First-principles data

Compound & Symmetry & Case & Method & Average volume per atom [Å³/atom] & measured \\
\hline
Cs2SrI4 & I4/mmm & - & r2SCAN & 56 & - \\
orthorhombic TaMoO4 & Cmmm, #65 & - & r²SCAN+U & 12 & - \\
tetragonal ordered Mn3Ge0.5Si0.5 & P4/mmm, #123 & - & r2SCAN & 12 & - \\
BaPuO3 & Pnma & - & r2SCAN & 17 & volume 16.84 Å³/atom (diffraction) \\
aragonite (CaCO3) & - & - & HSE06 & 11 & volume 11.35 Å³/atom (diffraction) \\
triclinic In7V8MoO28 & P1, #1 & - & r²SCAN+U & 13 & - \\
Ir2SnSb & P-6m2 & - & r²SCAN+rVV10 & 19 & - \\
KNaCdP2O7 & P21/c & - & r2SCAN & 15 & - \\
α-ZrSi & Pnma, #62 & - & r²SCAN+rVV10 & 18 & volume 17.41 Å³/atom (diffraction) \\
trigonal Ba8Bi15AsO48 & P312, #149 & - & r2SCAN & 17 & - \\
chalcopyrite BeSnAs2 & - & - & r2SCAN & 22 & - \\
orthorhombic BaTiO3 & Amm2, #38 & - & r2SCAN & 13 & volume 12.85 Å³/atom (diffraction) \\
hexagonal CoAl6Si2 & P-62m, #189 & - & r2SCAN & 15 & - \\
orthorhombic Ti3GeO8 & C222, #21 & - & r2SCAN & 11 & - \\
cubic Si3As4 & P-43m, #215 & - & r2SCAN & 22 & - \\
orthorhombic La2Cu2Al & Immm, #71 & - & r²SCAN+rVV10 & 22 & - \\
TlBaAg2Te4 & I4mm & - & r2SCAN & 31 & - \\
rhombohedral ZnGaAsS & R3m, #160 & - & r²SCAN+rVV10 & 21 & - \\
monoclinic Ca4LaO(BO3)3 & Cm, #8 & - & r2SCAN & 13 & volume 13.01 Å³/atom (diffraction) \\
orthorhombic Zn2AlO2N & Cmc2_1, #36 & - & r²SCAN+rVV10 & 11 & - \\
hexagonal Ba3AsP2 & P-62m, #189 & - & r²SCAN+rVV10 & 34 & - \\
tetragonal Cs7TlPd4I24 & I-42m, #121 & - & HSEsol & 40 & - \\
triclinic HfZn15Sn16Sb16P16 & P1, #1 & - & r²SCAN+rVV10 & 27 & - \\
monoclinic RuTaO4 & C2/m, #12 & without spin polarization & r2SCAN & 11 & - \\